Compound  Space group  Case  Theory  Remark  Result  measured
α-Li3N  -  r2SCAN-optimized structure  DD-RSH-CAM  -  calculated electronic band gap 2.70 eV  band gap 2.2 eV (300 K)
Cr  Im-3m  -  DFT (PBE)  -  longitudinal velocity of sound 6.96 km/s; shear-wave speed 4.16 km/s; Debye temperature 597 K  longitudinal speed of sound 6850 m/s (A2 (bcc), 323 K), transverse speed of sound 4.005 km/s (polycrystal, 293 K), Debye temperature 630 K (calorimetric, low-temperature limit)
Heusler Pd2HfIn  -  -  PBE0  -  formation energy from the elements -0.85 eV/atom  -
PtS  P42/mmc  on the r2SCAN structure  G0W0@r²SCAN  -  calculated Eg^dir 1.46 eV  band gap 0.64 eV (thermal gap)
Bi12SiO20  I23  r2SCAN-optimized structure  QSGW with the vertex  -  calculated Eg^dir 4.79 eV  -
RbBiGeS4  P21/c  -  HSE06+D3  -  formation energy from the elements -0.76 eV/atom  -
Fe4O5  Cmcm  -  rVV10  in its own antiferromagnetic order  magnetization M 0.00 μB/atom  -
bcc Ta  -  -  r2SCAN meta-GGA  -  magnetization M 0.00 μB/atom  -
tetragonal BiOBr  -  -  PBE0  the highest of several in any direction  LO(Γ) frequency 540 cm-1  -
CrB  Cmcm  -  r2SCAN meta-GGA  -  mean atomic volume 8.3 Å3/atom  volume 8.55 Å³/atom (diffraction)
Lu5In3  P63/mcm  -  PET-OMATPES (a learned potential that was trained on r²SCAN), at its own relaxed structure and not DFT's  -  formation energy from the elements -0.47 eV/atom  -
skutterudite RhSb3  -  -  vdW-DF-cx  -  unit-cell edge length a 9.275 Å  a = 9.232 Å (CoAs3 type)
mohite (Cu2SnS3)  -  -  r2SCAN meta-GGA  -  cohesive energy (Ec) 3.72 eV/atom  -
L12 FeNi3  Pm-3m  -  rev-vdW-DF2  -  formation energy from the elements -0.09 eV/atom  -
beta-AgI  -  -  SCAN  -  formation energy from the elements -0.24 eV/atom  formation enthalpy -61.8 kJ/mol (iodargyrite, 298 K)
inverse spinel NiFe2O4  Imma  -  revPBE+D3  D3 may have made this false  magnetization M 0.28 μB/atom  NiFe2O4 (spinel, Fd-3m): saturation moment per atom 0.329 μB (low temperature)
WAl4  Cm  -  BLYP  -  magnetization M 0.00 μB/atom  -
In(OH)3  R-3  r2SCAN-optimized structure  G0W0@r²SCAN  -  calculated electronic band gap 5.64 eV  In(OH)3 (Im-3): band gap 5.15 eV
Bi2Mo3O12  P21/c  r2SCAN-optimized structure  CAM-B3LYP  -  calculated electronic band gap 6.60 eV  band gap 2.88 eV
SnGeS3  P21/c  r2SCAN+rVV10 optimized structure  LAK  -  calculated Eg^dir 2.07 eV  band gap 2.23 eV
Th7Rh3  P63mc  -  rVV10  -  unit-cell edge length a 10.166 Å; unit-cell edge length c 6.385 Å  a = 10.031, c = 6.287 Å (D102)
Ba2ZnV2O8  P21/c  -  r2SCAN meta-GGA  -  cohesive energy (Ec) 5.73 eV/atom  -
dwornikite (NiSO4·H2O)  -  -  vdW-DF3-opt2  -  calculated electronic band gap 1.49 eV  -
calcite-type ZnCO3  -  -  vdW-DF-cx, Reuss's bound, as under hydrostatic pressure  -  bulk elastic modulus 124 GPa  bulk modulus 124 GPa
CaC2-type BaC2  -  -  SCAN  -  mean atomic volume 23.0 Å3/atom  -
tetragonal NaBH4  P42/nmc  -  BLYP  -  bulk elastic modulus 17 GPa  bulk modulus 22.2 GPa (tetragonal)
antifluorite Li2Te  -  -  HSE06, corrected for spin-orbit coupling  -  formation energy from the elements -1.17 eV/atom  formation enthalpy -355.64 kJ/mol, or -1.2287 eV/atom (298.15 K)
szomolnokite (FeSO4·H2O)  -  -  r2SCAN meta-GGA  -  calculated Eg^dir 1.42 eV  -
GdMnO3  Pnma  -  DFT (PBEsol)  -  formation energy from the elements -2.66 eV/atom  -
Th3P4-type La3S4  -  -  r2SCAN meta-GGA  -  mean atomic volume 24.0 Å3/atom  volume 23.52 Å³/atom (diffraction)
rock salt LiF  -  -  rev-vdW-DF2  -  c33 123 GPa; c44 62.3 GPa; c66 62.3 GPa  C44 63.6 GPa (single crystal, 298 K, adiabatic)
rutile MgF2  P42/mnm  r2SCAN-optimized structure  DFT (PBEsol)  on the structure from r²SCAN, of the electrons alone, at long wavelengths  refractive index (RI) 1.43; birefringence Δn 0.0130  refractive index 1.378 (293 K), size of the birefringence 0.012 (single crystal, at 589.3 nm)